DFT results

Task: estimate the HSE06 result for the point defect Fe<sub>Nb</sub> in a sheet of NbTe<sub>2</sub> (1-in-12 replacement) (remark: doubtful: it includes the strain energy of another functional's geometry).
Answer: ΔE<sub>sub</sub> 0.3 eV

Q: What does r2SCAN give for NiFe<sub>4</sub>Hf (space group F-43m)?
A: The density is 9.713 g/cm^3, the mean nearest-neighbour (NN) spacing is 2.542 Å, the lattice parameter along the a axis is 6.804 Å, the average distance between Fe and its 6 nearest neighbours is 2.405 Å and the average distance between Ni and its 6 nearest neighbours is 2.820 Å.

Q: What does optB88-vdW give for a (100)-cut slab of Al<sub>2</sub>Mo<sub>2</sub>Ti (film thickness ~10 Å, plane indexed on the ordered lattice, Co replacing the outermost Al atoms)?
A: The net spin moment is 0.2 μB per atom.

Q: What does HSE06 give for Cd<sub>2</sub>K<sub>2</sub>F<sub>2</sub>BrCl<sub>3</sub> (space group Pm)?
A: The density is 3.138 g/cm^3, the mean nearest-neighbour (NN) spacing is 2.446 Å, the lattice parameter along the a axis is 7.515 Å, the b lattice parameter is 4.045 Å, the c lattice constant is 9.759 Å and the cell angle beta (conventional cell) is 109.8 °.

Task: estimate the DD-r2SCANH result for SiC (space group Amm2).
Answer: calculated widest band gap in the vicinity of the Fermi level 1.128 eV and calculated HOMO-LUMO gap 1.128 eV
In the lab, SiC (4H polytype, P63mc) shows a band gap of 3.26 eV.

Q: What does HSE12s+SOC give for the (100) PdZr<sub>2</sub>H<sub>2</sub> surface (space group I4/mmm) (7.9-Å-thick slab)?
A: The calculated E<sub>g</sub> is 0.0 eV.

Task: estimate the r2SCAN result for a (100)-cut slab of WTa<sub>2</sub>B<sub>2</sub> (film thickness ~12 Å, plane indexed on the ordered lattice, Mo replacing the outermost Ta atoms).
Answer: calculated E<sub>g</sub> 0.0 eV

Q: What does r2SCAN give for the neutral point defect V<sub>O</sub> (site 2 of 2) in AlRuBa<sub>2</sub>O<sub>6</sub> (space group R-3m) (vs. pure elements, 40 atoms/cell) (remark: not the ground state)?
A: The E<sub>form</sub> is 3.7 eV.

Task: estimate the GAM result for the (11-20) surface of Ti4AlC2S (space group P-6m2) (4.7 Å film) (remark: doubtful: it includes the strain energy of another functional's geometry).
Answer: specific surface energy 2.3 J/m^2

Q: What does HSE06 give for the (11-20) surface of In3Ga2PSb4 (space group R3m) (6.6 Å film)?
A: The calculated minimum direct band gap is 0.983 eV.

Q: What does r2SCAN give for AlMo<sub>2</sub> (space group P-3m1)?
A: The lattice parameter along the a axis is 4.421 Å and the c lattice constant is 2.716 Å.

Task: estimate the r2SCAN result for the (001) surface of Ti2In (space group Cmcm) (12.0 Å film).
Answer: specific surface energy 1.8 J/m^2

Task: estimate the r2SCAN result for the neutral point defect Au<sub>Y</sub> in ZnAuYLa (space group P4mm) (cell size N<sub>atoms</sub> = 32).
Answer: near-Fermi-level density of states (DOS, window half-width ≈ 0.4 eV) 0.779 states/eV per atom

Q: What does r2SCAN give for Rh<sub>3</sub>Sc (space group Pm-3m)?
A: The formation energy per atom is -0.7 eV/atom.
Experiment gives it a formation enthalpy of -207 kJ/mol (give or take 0.015, by direct synthesis calorimetry).

Q: What does LDA give for a (110) film of FeP4 (about 9 Å thick)?
A: The ionization energy is 5.6 eV.

Task: estimate the PBEsol result for the (010) NiPd<sub>3</sub>Fe<sub>4</sub> surface (space group C2/m) (4.1-Å-thick slab).
Answer: near-Fermi-level density of states (DOS, window half-width ≈ 0.2 eV) 0.906 states/eV per atom, spin polarization near the Fermi level -61.39 % and maximum local spin moment 3.077 μB

Q: What does r2SCAN+rVV10 give for the (10-10) MgCN<sub>2</sub> surface (space group R-3m) (4.7-Å-thick slab)?
A: The calculated E<sub>g</sub> is 0.2 eV.

Task: estimate the r2SCAN result for the (001) AlMo<sub>4</sub>S<sub>8</sub> surface (space group I-4m2) (4.8-Å-thick slab).
Answer: ionization energy 5.0 eV

Q: What does mBEEF give for the neutral point defect V<sub>Cu</sub> in Cu<sub>2</sub>AuLa<sub>2</sub> (space group P4/mbm) (cell size N<sub>atoms</sub> = 30)?
A: The near-Fermi-level density of states (DOS, window half-width ≈ 0.4 eV) is 0.772 states/eV per atom.

Task: estimate the r2SCAN result for ZrRb<sub>2</sub>Cl<sub>4</sub>Br<sub>2</sub> (space group I4/m).
Answer: volume 32 Å3/atom

Q: What does HISS give for the (001) Ti<sub>2</sub>BN surface (space group Cmcm) (9.0-Å-thick slab) (remark: doubtful: it includes the strain energy of another functional's geometry)?
A: The specific surface energy is 3.1 J/m^2.

Q: What does PET-MAD-S 1.6 (machine-learned potential) give for SnPdLa (space group Pnma)?
A: The volume is 25 Å3/atom.

Task: estimate the HSE12s result for the (100) surface of TlCuF3 (space group I4/mcm) (11.9 Å film) (remark: doubtful: it includes the strain energy of another functional's geometry).
Answer: specific surface energy 0.2 J/m^2

Q: What does PBEsol give for a neutral Ti vacancy in HfTiSb (space group P4/nmm) (24-atom cell, from the pure elements)?
A: The E<sub>form</sub> is 1.5 eV.

Q: What does PBEsol give for the (110) Al<sub>5</sub>Ni<sub>3</sub>Pt<sub>2</sub> surface (space group P4/mmm) (6.3-Å-thick slab)?
A: The near-Fermi-level density of states (DOS, window half-width ≈ 0.2 eV) is 0.463 states/eV per atom.

Task: estimate the LAK result for Rh<sub>2</sub>IrVY<sub>2</sub> (space group C2/m).
Answer: near-Fermi-level density of states (DOS, window half-width ≈ 0.4 eV) 0.547 states/eV per atom

Task: estimate the mBEEF result for the neutral point defect F<sub>i</sub> in CuPdTl<sub>2</sub>F<sub>6</sub> (space group I4/mmm) (vs. pure elements, 30 atoms/cell) (remark: doubtful: it includes the strain energy of another functional's geometry).
Answer: E<sub>form</sub> -0.2 eV

Q: What does PBEsol give for the (010) HgCd<sub>2</sub>S<sub>3</sub> surface (space group Cmc2<sub>1</sub>) (10.8-Å-thick slab)?
A: The calculated E<sub>g</sub> is 1.1 eV.

Q: What does vdW-DF-C09 give for a 2D slab of Sn<sub>2</sub>TeSe<sub>6</sub> (space group C2/m) (layer count 2)?
A: The ionization energy is 5.7 eV.

Task: estimate the r2SCAN result for the point defect Ce<sub>Ti</sub> (6-fold site) in epsilon-TiO (16.7% Ce substitution) (remark: doubtful: the average over energy may be far from the value at the Fermi level itself, and can even change the other way).
Answer: near-Fermi-level density of states (DOS, window half-width ≈ 0.4 eV) 0.576 states/eV per atom

Q: What does HSE06 give for Sb substituting for Se in MgPb2S2Se (space group P3m1) (1 in 4)?
A: The calculated widest band gap in the vicinity of the Fermi level is 0.766 eV and the calculated HOMO-LUMO gap is 0.000 eV.

Q: What does PET-MAD-S 1.6 (machine-learned potential) give for Pb<sub>2</sub>SrBa<sub>7</sub>Te<sub>10</sub> (space group Amm2) (remark: doubtful: the cell and its end members may not have kept one structure)?
A: The formation energy referenced to the I4/mmm phases of Sr<sub>4</sub>PbTe<sub>5</sub> and Ba<sub>4</sub>PbTe<sub>5</sub> is 6.046 meV per atom.